Calculated properties

crystal, symmetry, case, method, remark, calculated band gap [eV], expt.
orthorhombic In2O2ClBr, "Pmm2, no. 25", with the lattice vectors of Tl2O2ClBr, r2SCAN+D3(BJ), -, 2.49, -
trigonal SbS, "P-3m1, no. 164", -, HISS+SOC, "doubtful: the k-points may have missed a band edge, or a crossing of bands", 0.16, -
MnPd8, I4/mmm, -1.5% biaxial strain in the (110) plane, HSE06 hybrid DFT, -, 0.00, -
cubic ScNiZnAl, "F-43m, no. 216", -, DFT (PBEsol), -, 0.00, -
MgZn4Se2Te3, R3m, +2% uniaxial strain along [11-20], DFT (PBEsol), -, 0.55, -
trigonal Nb2Au4Cd3, "P-3m1, no. 164", -, HSEsol, -, 0.00, -
monoclinic Sc2InAlN4, "Cm, no. 8", -, HSEsol, -, 2.40, -
rhombohedral BaPb3, "R-3m, no. 166", -, optB88-vdW, -, 0.00, "band gap = 0 eV (a metal, no gap)"
tetragonal TaCo, "P4/mmm, no. 123", -, LDA+SOC, -, 0.00, -
monoclinic MgSiS3, "C2/c, no. 15", -, TASK, -, 3.52, -
In2AsSb, P4/nmm, started as P4/nmm, DFT (PBEsol), -, 0.00, "InAs0.50Sb0.50 (alloy, zinc blende, F-43m): band gap = 0.11 eV (film, 5 K, magneto-infrared transmission)"
rhombohedral IGZO, "R3m, no. 160", "biaxial ε_∥ = -3%, (11-20) plane", DSH, -, 4.27, "unstrained InGaZnO4 (R-3m): band gap = 3.27 eV (powder, optical gap)"
triclinic C2H8ClNOGe, "P-1, no. 2", -, HSE06+D3(BJ), -, 5.30, -
TiRh2Ga, Fm-3m, -, r2SCAN-L, -, 0.00, -
hexagonal LaCuGe, "P-6m2, no. 187", "biaxial ε_∥ = -0.75%, (0001) plane", HSE06 hybrid DFT, -, 0.00, -
trigonal InAl5AsSb5, "P3m1, no. 156", -, DFT (PBEsol), -, 0.45, -